Calculated properties

crystal & symmetry & functional & result & measured \\
\hline
Sr$_2$Fe$_2$F$_{10}$·H$_2$O & Cmce & r2SCAN+U & average volume per atom 12.3 Å³/atom & volume = 12.35 Å³/atom (diffraction) \\
NiSn & Pbam & r²SCAN & elastic modulus c$_{44}$ 66.2 GPa; elastic modulus c$_{55}$ 73.5 GPa; elastic modulus c$_{66}$ 44.8 GPa & - \\
La2Cu3In5 & Ibam & r²SCAN & average volume per atom 22.7 Å³/atom & - \\
KAg$_2$PSe$_4$ & I$\bar{4}$2m & r2SCAN+rVV10 & calculated smallest direct gap 1.00 eV & - \\
NaPtIn$_5$ & P4/mmm & r²SCAN & DOS(E$_F$) (with SOC) 0.36 per eV per atom & - \\
LaNi3Al2 & P6/mmm & r²SCAN & magnitude of e²qQ/h at the Al site 8.16 MHz; highest NQR transition frequency for Al 2.45 MHz & - \\
Pd$_3$Ag$_2$Sn & Cmmm & r²SCAN & 4d orbital population per Pd atom (occupied states) 9.4; centroid of the occupied Pd 4d PDOS (E$_F$ = 0) -2.79 eV; 4d orbital population per Ag atom (occupied states) 9.8; centroid of the occupied Ag 4d PDOS (E$_F$ = 0) -4.61 eV; 5s orbital population per Sn atom (occupied states) 1.4; centroid of the occupied Sn 5s PDOS (E$_F$ = 0) -7.95 eV & - \\
CdI2-type MgI2 & P-3m1 & HSE06 & calculated smallest direct gap 4.74 eV; calculated band gap in the presence of spin-orbit coupling 4.09 eV; calculated direct band gap with SOC 4.37 eV & - \\